Computed values

EAM (force field) run on intermetallic ZrPt6Ag (P4/mmm), biaxially strained by -1.2% in the (001) plane finished: volume = 16.1 Å^3/atom
PBEsol run on Sc4SbTe4 (C2/m), -1% uniaxial strain along [001] finished: volume = 26.5 Å^3/atom
PET-OMat-S (machine-learned potential) run on intermetallic Hf4RuRh (P4/mmm) finished: volume = 18.7 Å^3/atom
GFN1-xTB (tight binding) run on titanium monoxide (P-62m) finished: volume = 10.1 Å^3/atom; vs measured: TiO (Fm-3m): volume = 9.89 Å³/atom (diffraction)
LDA run on Ba2Zr2O5 (P4/mmm) finished: volume = 15.5 Å^3/atom
LDA run on HfSe5Te3W3 (P3m1) finished: volume = 21.9 Å^3/atom
MACE-MPA-0 (machine-learned potential) run on ordered In0.25Sc0.25Al0.5N (P3m1) finished: volume = 12.8 Å^3/atom
HSEsol run on intermetallic Ti4NiAg (P4/mmm), biaxially strained by +2% in the (110) plane finished: volume = 15.6 Å^3/atom